Calculated properties

With MACE-MPA-0 (machine-learned potential), we obtain for AgGaSeTe (Cc) (remark: without LO-TO splitting) an ω_max(Γ) of 207 cm^-1. Experiment gives unstrained ZnO (P63mc) a highest zone-centre phonon of 551.7 cm⁻¹ (single crystal, 10 K, inelastic neutron scattering). Calculations on ZnO (F-43m) (+1% biaxial strain in the (111) plane) with PBEsol+D3(BJ) (remark: without LO-TO splitting) yield an ω_max(Γ) of 422 cm^-1. With SevenNet-0+D3(BJ) (machine-learned potential), we obtain for ZnIn2S2Se2 (Cmm2) (remark: without LO-TO splitting) an ω_max(Γ) of 293 cm^-1. With MACE-MPA-0 (machine-learned potential), we obtain for cubic CrAl3 (Pm-3m) (remark: without LO-TO splitting) an ω_max(Γ) of 301 cm^-1. With MACE-MPA-0 (machine-learned potential), we obtain for K2PtF4 (I4/mmm) (remark: without LO-TO splitting) an ω_max(Γ) of 386 cm^-1. With GGA-PBEsol, we obtain for tetragonal Mn2CoPt (P4/mmm) (remark: without LO-TO splitting) an ω_max(Γ) of 302 cm^-1. Calculations on hexagonal CdSc2PbO6 (P-6m2) with MACE-MPA-0 (machine-learned potential) (remark: without LO-TO splitting) yield an ω_max(Γ) of 580 cm^-1. Calculations on cubic perovskite CaSnO3 (Pm-3m) with PET-OMAD-S (machine-learned potential) (remark: without LO-TO splitting) yield an ω_max(Γ) of 739 cm^-1. Calculations on orthorhombic GeSiO4 (Cmmm) ((001)-plane biaxial strain: -1.5%) with GGA-PBEsol (remark: without LO-TO splitting) yield an ω_max(Γ) of 903 cm^-1. In experiments on unstrained HgCl (I4/mmm), the highest zone-centre phonon is 270 cm⁻¹ (A1g symmetric Hg-Cl stretch, Raman). Calculations on calomel (HgCl) (in the HgBr lattice) with LDA (remark: without LO-TO splitting) yield an ω_max(Γ) of 268 cm^-1. With PET-OMAD-S (machine-learned potential), we obtain for cubic LiMg2Pt (Fm-3m) ((001)-plane biaxial strain: -1%) (remark: without LO-TO splitting) an ω_max(Γ) of 366 cm^-1. With rev-vdW-DF2, we obtain for cubic AsTe (Fm-3m) ((001)-plane biaxial strain: -1%) (remark: without LO-TO splitting) an ω_max(Γ) of 142 cm^-1. With r²SCAN, we obtain for a nanosheet of HfSeO (in-plane εxx = εyy = +0.5%) (remark: without LO-TO splitting) an ω_max(Γ) of 460 cm^-1. Calculations on 1T-HfSe2 ((0001)-plane biaxial strain: -0.75%) with SevenNet-0+D3(BJ) (machine-learned potential) (remark: without LO-TO splitting) yield an ω_max(Γ) of 209 cm^-1. Calculations on trigonal Hg2SSe (P3m1) ((0001)-plane biaxial strain: -1.2%) with PET-MAD-S 1.6 (machine-learned potential) (remark: without LO-TO splitting) yield an ω_max(Γ) of 247 cm^-1. Calculations on cubic Li3WBr6 (Fm-3m) with PET-MAD-S 1.6 (machine-learned potential) (remark: without LO-TO splitting) yield an ω_max(Γ) of 254 cm^-1.